Calculated properties

FeNbO4 in Cmmm, +1% (001) biaxial strain
functional: DFT-PBEsol
remark: not the ground state
calculated band gap: 0.00 eV
experimental value: unstrained FeNbO4 (phase not stated): optical gap 2.05 eV (indirect, photoelectrolysis quantum efficiency)

InGa2B2As5 in I-4m2
functional: PET-MAD-S 1.6 (machine-learned potential)
elastic modulus C44: 65.14 GPa
VRH Poisson's ratio: 0.235
Vickers hardness (empirical model): 7.975 GPa
speed of sound (longitudinal, polycrystalline): 5.285 km s⁻¹
transverse acoustic velocity vT in polycrystalline form: 3.109 km s⁻¹
θD from the mean sound velocity: 379.4 K

Rb2NiTe2 in Immm, +2% uniaxial strain along [010]
functional: DFT-PBE
lowest zone-center optical phonon frequency (negative if imaginary): 37.16 cm^-1

Zr2Ti2CoPt in C2/m, +2% (100) biaxial strain
functional: DFT-PBE
mean density of states in a window of roughly ±0.2 eV centred on EF: 0.912 states/eV per atom

monoclinic NbTe2 in C2/m, at 6 GPa
functional: PBE+D3(BJ)
unit-cell parameter a: 13.90 Å
b: 3.518 Å
c lattice constant: 8.899 Å
ρ: 8.399 g/cm3
average nearest-neighbor distance: 2.711 Å
min. Te–1NN distance: 2.653 Å
experimental value: NbTe2 (C2/m) at ambient pressure: density 7.6 g/cm³; NbTe2 (distorted 1T (1T') monoclinic, C2/m): a = 19.39, b = 3.642, c = 9.375 Å (300 K, X-ray diffraction, on the paper's own axes)

delta-TiCu, +3.6% axial strain in the [100] direction
functional: DFT-r2SCAN
remark: doubtful: the average over energy may be far from the value at the Fermi level itself, and can even change the other way
mean density of states in a window of roughly ±0.2 eV centred on EF: 1.013 states/eV per atom

Bi2Te3, 2D sheet
functional: PW91
calculated min. direct gap: 1.277 eV

BaCuOF in P4/nmm
functional: DFT-PBE
cell volume per atom: 16.0 Å3/atom

RuCoAl2 in P4/mmm
functional: DFT-PBEsol
remark: without LO-TO splitting
highest Γ-point phonon frequency: 387 cm^-1

Li2MnAlF7 in Imma
functional: PBE+U
unit-cell parameter a: 7.390 Å
b: 10.40 Å
c lattice constant: 6.930 Å

Cd4HgZnS6 in Cm
functional: DFT-PBE
unit-cell parameter a: 18.11 Å
b: 4.135 Å
c lattice constant: 8.291 Å
ρ: 4.993 g/cm3
average nearest-neighbor distance: 2.499 Å
lattice parameter β (conventional cell): 103.3 deg

Fe3CoPdCu in Amm2
functional: EAM (force field)
lowest zone-center optical phonon frequency (negative if imaginary): 134.4 cm^-1

BiAsSeTe2, 2D sheet, in the BiInSeTe2 lattice
functional: DFT-r2SCAN
remark: doubtful
E_vac − E_VBM: 5.56 eV

ordered Sc0.75Al0.25N in P4/mmm
functional: DFT-PBEsol
elastic modulus C44: 178.8 GPa
VRH Poisson's ratio: 0.193
speed of sound (longitudinal, polycrystalline): 10.13 km s⁻¹
transverse acoustic velocity vT in polycrystalline form: 6.248 km s⁻¹
θD from the mean sound velocity: 934.5 K

ordered FeGa0.6Al0.4 in C2/m
functional: MACE-MPA-0 (machine-learned potential)
lowest zone-center optical phonon frequency (negative if imaginary): 77.27 cm^-1

fluorite-type CoSi2
functional: DFT-PBE
cell volume per atom: 12.8 Å3/atom
experimental value: volume 12.87 Å³/atom (diffraction)